According to AM05, UAsSe (space group P4/nmm) has a net moment of 0.73 μB per atom. Experimentally, it has a saturation moment per atom of 0.43 μB (4.2 K, spontaneous moment from easy-axis magnetisation).
At the LDA level, L10 manganese aluminum shows a net moment of 1.18 μB per atom.
According to rMS-RPBEl, Fe14CoNi (space group I4/mmm) has a net moment of 2.33 μB per atom.
According to LDA, monoclinic MnN₂Se₂ (space group C2/m, no. 12) (spiral magnetic structure, 120° turn angle) has a net moment of 0.00 μB per atom.
According to revTPSS, tetragonal Cs₂RhCl₅ (space group P4/mmm, no. 123) has a net moment of 0.04 μB per atom.
According to PBEsol, cubic Y₃TiO (space group Pm3̄m, no. 221) (in the unit cell of Y₃ZrO) has a net moment of 0.28 μB per atom.
At the LDA level, rhombohedral Ta₄Cr₃C₇ (space group R3, no. 146) (parallel magnetic moments) shows a net moment of 0.00 μB per atom.
At the HISS level, hexagonal MnCoGe (space group P6₃/mmc, no. 194) (uniaxially strained by -2.25% along [112̄0]) shows a net moment of 1.50 μB per atom. When MnCoGe (hexagonal Ni2In-type, P63/mmc) is measured, the saturation moment per atom is 0.9267 μB (literature measurement).
At the r²SCAN level, tetragonal TiCu₂Pt (space group P4/mmm, no. 123) (in the unit cell of TiRu₂Pt) shows a net moment of 0.31 μB per atom.
At the r²SCAN level, rhombohedral VMnCo₄Ga₂ (space group R3̄m, no. 166) (+1.5% biaxial strain parallel to (0001)) shows a net moment of 0.83 μB per atom.
At the HSE06 level, tetragonal UPSe (space group P4/nmm, no. 129) (ε = +2.4% along [001], all other strain components zero) shows a net moment of 0.89 μB per atom. Experiment gives unstrained UPSe (I4/mmm) a saturation moment per atom of 0.3433 μB (5 K, spontaneous moment from easy-axis magnetisation).
According to HSE06, tetragonal Co₂Ag (space group I4/mcm, no. 140) (in the unit cell of Co₂Cu) has a net moment of 1.25 μB per atom.
At the GAM level, rhombohedral Co₃CuAl₃ (space group R3m, no. 160) shows a net moment of 0.59 μB per atom.
At the r2SCAN+rVV10 level, cubic Fe₃In (space group Pm3̄n, no. 223) shows a net moment of 1.98 μB per atom.
According to HSE06, monoclinic FePd₂Ni (space group P2/m, no. 10) has a net moment of 1.21 μB per atom.
At the v2-sregTM level, L10 NiPt (space group P4/mmm, no. 123) (+3% [001]/[100] shear strain) shows a net moment of 0.56 μB per atom. In experiments on unstrained Ni0.5Pt0.5 (alloy, Fm-3m), the saturation moment per atom is 0.22 μB (average moment per atom).